DFT results

Zn2SeTe (R3m, #160); DFT-PBEsol; volume 25 Å³ per atom
Mg2Hg2Se3Te (Pm, #6); DFT-PBEsol; volume 29 Å³ per atom
Ti3Pt3Ge2Si (P3m1, #156); PET-OMat-S (machine-learned potential); volume 18 Å³ per atom
ScIn2AlN4 (Pmm2, #25); r2SCAN+D3(BJ)-ATM; volume 11 Å³ per atom
Ta2Cr2TiC5 (I4/mmm, #139); SevenNet-l3i5 (machine-learned potential); volume 10 Å³ per atom
Ga4P3Sb (Amm2, #38); DFT-PBE; volume 23 Å³ per atom
ZrReS2Te2 (P-6m2, #187), under an applied pressure of 2 GPa; r2SCAN+D3(BJ); volume 22 Å³ per atom
L12 trinickel silicide; WC; volume 10 Å³ per atom
La2Ni4Zn3Ge3 (P6/mmm, #191), (0001)-plane biaxial strain: +1.2%; SevenNet-0 (machine-learned potential); volume 17 Å³ per atom
Co2PtPd (Cmmm, #65), spins antiparallel between neighbouring (001) planes; DFT-PBE; volume 13 Å³ per atom
Ge2SbGaTe5 (P3m1), P3m1 order with 40% unlike pairs; rev-vdW-DF2; volume 29 Å³ per atom
SnSi3CGe3 (Cm, #8), (100)-plane biaxial strain: +1%; DFT-PBEsol; volume 20 Å³ per atom
V6OsGe (Pm-3), +3% uniaxial strain along [110]; DFT-PBE; volume 14 Å³ per atom
Bi4SSeTe4 (C2/m, #12); PET-MAD-S 1.6+D3(BJ) (machine-learned potential); volume 32 Å³ per atom
Li3Cl2F (I4/mmm); DFT-PBEsol; volume 14 Å³ per atom
copper(I) aluminate (P4mm, #99); DFT-PBE; volume 11 Å³ per atom [expt.: CuAlO2 (R-3m): volume 10.04 Å³/atom (diffraction)]
K4PbTe3 (I4/mcm); PET-OMAD-S (machine-learned potential); volume 35 Å³ per atom
rhombohedral Sb2Se3 (R-3m); PBEsol+D3(BJ); volume 25 Å³ per atom [expt.: Sb2Se3 (Pnma): volume 27.09 Å³/atom (diffraction)]
Ba2CaOsO6 (Fm-3m, #225); PET-OMat-S (machine-learned potential) (remark: not the ground state); volume 15 Å³ per atom [expt.: volume 14.60 Å³/atom (diffraction)]
Fe3Sn (Fm-3m); DFT (LDA); volume 13 Å³ per atom [expt.: Fe3Sn (P63/mmc): volume 13.98 Å³/atom (diffraction)]
InGaAl2S6 (P-3m1, #164); SCAN; volume 20 Å³ per atom
Al3PAs2 (P3m1); GFN1-xTB (tight binding); volume 22 Å³ per atom
GeSi5 (C2/m), +3.6% biaxial strain in the (100) plane; GFN1-xTB (tight binding); volume 23 Å³ per atom
PbSn4Se5 (I4/mmm), +0.75% uniaxial strain along [100]; PET-OMAD-S (machine-learned potential); volume 27 Å³ per atom
Ta4OsFe2Ir (R-3m), -3.6% uniaxial strain along [0001]; DFT-PBEsol; volume 15 Å³ per atom
MoGe3 (Pm-3n, #223); PET-OMat-S (machine-learned potential); volume 16 Å³ per atom
hafnium titanate (P-4m2, #115); DFT-PBE; volume 11 Å³ per atom
C15 CaAl2 (Fd-3m, #227); PET-OMat-S (machine-learned potential); volume 21 Å³ per atom [expt.: volume 21.49 Å³/atom (diffraction)]
ScIn3N4 (P3m1), -0.8% biaxial strain in the (0001) plane; PET-MAD-S 1.6 (machine-learned potential); volume 15 Å³ per atom
Ta4NbC5 (I4/mmm, #139), under an applied pressure of 8 GPa; DFT-PBE; volume 11 Å³ per atom
TaVSe5 (I4mm); DFT-PBE; volume 38 Å³ per atom
HfMoV2S8 (P2/m, #10); MACE-MPA-0 (machine-learned potential); volume 18 Å³ per atom